{"compound": "PdPtSi₂", "space_group": "Cc", "system": "+3% equibiaxial strain in (010), other strain components zero", "method": "GGA-PBE", "DOS within ~0.4 eV of E_F [states/eV per atom]": 0.272, "elastic strain energy [meV/atom]": 27.30, "mean in-plane stress σ_∥ (positive = tensile) [GPa]": 8.912}
{"compound": "CuCo2AlO4", "space_group": "C2/m", "method": "AM05", "remark": "doubtful: it includes the strain energy of another functional's geometry", "formation enthalpy [eV per atom]": -0.97}
{"compound": "Sn₂GeSiO₈", "space_group": "Cmm2", "method": "HSE03", "calculated energy band gap [eV]": 3.06}
{"compound": "ScLiN₂F₂", "space_group": "P2₁/c", "method": "GGA-PBEsol", "formation enthalpy [eV per atom]": -1.94}
{"compound": "Sn₂CSe₆", "space_group": "C222", "system": "at 1.5 GPa", "method": "GGA-PBE", "volume per atom [Å³/atom]": 33.9}
{"compound": "NbTaCN", "space_group": "P6̄", "system": "-2% strain applied along the [0001] axis", "method": "GGA-PBE", "unit-cell parameter a [Å]": 5.304, "c [Å]": 5.807, "D_calc [g/cm³]": 10.56, "mean distance to the closest neighbouring atom [Å]": 2.108, "distance from carbon to the closest atom in its first coordination shell [Å]": 2.115, "d_max from C to its first coordination shell [Å]": 2.166}
{"compound": "B33 NiZr", "system": "(001) plane strained biaxially by -1.6%", "method": "EAM (force field)", "remark": "doubtful: it relaxed to a cell whose proportions differ from the given one's by over 8%", "volume per atom [Å³/atom]": 15.6, "measured": "unstrained NiZr (Cmcm): volume = 16.65 Å³/atom (diffraction)"}
{"compound": "Cu₂AgNi", "space_group": "I4̄m2", "system": "-1.2% strain applied along the [110] axis", "method": "LDA", "volume per atom [Å³/atom]": 12.0}
{"compound": "Ta2NbMoSe8", "space_group": "Imm2", "method": "PBE+D3(BJ)", "volume per atom [Å³/atom]": 20.9}
{"compound": "TlGeN₂", "space_group": "P6₃/mmc", "system": "at 6 GPa", "method": "PET-MAD-S 1.6 (machine-learned potential)", "volume per atom [Å³/atom]": 15.1}
{"compound": "AgO₄I", "space_group": "I4̄2m", "system": "(001) plane strained biaxially by +2.4%", "method": "HSE06@PBE", "calculated energy band gap [eV]": 1.87, "measured": "unstrained AgO4I (I41/a): band gap = 1.69 eV (direct)"}
{"compound": "Zn2SSe", "space_group": "P-4m2", "system": "-1.5% biaxial strain in the (110) plane", "method": "PET-OMat-S (machine-learned potential)", "volume per atom [Å³/atom]": 21.6}